{"formula": "In2AsSb", "sg": "#31", "case": "(100) surface plane, d_slab = 4.5 Å", "xc": "PBE", "mean distance to the nearest neighbour [Å]": 2.682, "distance between the film's outermost nuclei [Å]": 3.107, "shortest distance between two atoms [Å]": 2.625}
{"formula": "orthorhombic germanium(II) sulfide", "sg": "#62", "case": "atomically thin sheet, thickness of 4 layers", "xc": "PBE", "theoretical band gap [eV]": 1.3, "measured": "GeS (Pnma): band gap = 1.6 eV (nanostructure, 60 layers, absorption edge)"}
{"formula": "VNbMo2O10", "sg": "P4mm", "case": "neutral O vacancy (next to 1 V), 28-atom cell, from the pure elements", "xc": "MS2", "remark": "doubtful: it includes the strain energy of another functional's geometry", "formation energy [eV]": 2.7}
{"formula": "wurtzite AlN", "sg": "P63mc", "xc": "PET-OMAD-S (machine-learned potential)", "volume [Å³/atom]": 10, "measured": "volume = 10.43 Å³/atom (diffraction)"}
{"formula": "Fe2PtNi", "sg": "#47", "case": "(110) surface plane, d_slab = 4.2 Å", "xc": "PBEsol", "spin polarisation near the Fermi level [%]": -65.41, "largest spin moment on one atom [μB]": 2.882}
{"formula": "Al2B4PN5", "sg": "C222", "xc": "r2SCAN+rVV10", "remark": "doubtful", "mean electron effective mass [m_e]": 0.39}
{"formula": "AlGa3Sb2Bi2", "sg": "#5", "xc": "PBE", "volume [Å³/atom]": 32}
{"formula": "Ti8Mn4Be3Os", "sg": "#221", "xc": "PBE", "lattice constant a [Å]": 5.979}
{"formula": "Rb2K2SeS4", "sg": "#35", "xc": "PBE", "formation energy [eV/atom]": -0.7}
{"formula": "PtGa", "sg": "P213", "case": "(001) surface, 7.5 Å film", "xc": "vdW-DF", "remark": "doubtful: it includes the strain energy of another functional's geometry", "surface energy [J/m2]": 0.9}
{"formula": "Al2SiO5", "sg": "Pnnm", "case": "neutral Al vacancy (6-fold site), 32-atom cell", "xc": "PBE", "mean outward shift of the defect site's first shell of neighbours [Å]": 0.250, "largest shift of a host atom [Å]": 0.389}
{"formula": "CsRbCl2", "sg": "#123", "xc": "LDA", "theoretical band gap [eV]": 4.4}
{"formula": "tetragonal thallium monoselenide", "case": "(101) surface plane, d_slab = 8.1 Å", "xc": "PBE0@PBE", "electron affinity [eV]": 3.6}
{"formula": "Bi3SbTe6", "sg": "#8", "xc": "PBE+D3(BJ)", "lattice constant a [Å]": 20.18, "lattice constant b [Å]": 4.354, "lattice constant c [Å]": 7.549, "density [g/cm³]": 7.639, "mean distance to the nearest neighbour [Å]": 3.068, "β of the conventional cell [°]": 97.12}
{"formula": "GeSi9", "sg": "#160", "case": "Ga replacing Si (Ga_Si) (site 5 of 9), site fraction 1/36", "xc": "r2SCAN+rVV10", "theoretical widest gap near the Fermi level [eV]": 0.500, "theoretical gap between filled and empty levels [eV]": 0.000}
{"formula": "Mo5Se7Te3", "sg": "Cm", "case": "sheet, 2 layers", "xc": "PBE+D3(BJ)", "mean distance to the nearest neighbour [Å]": 2.564, "height between the outermost atoms [Å]": 10.16, "mean spacing of the layers [Å]": 6.572}